Benchmark for CeAsSe (Pnma)

Volume: calculated: DFT-r2SCAN 24.99 Å³/atom | measured: 24.82 Å³/atom (295 K, diffraction)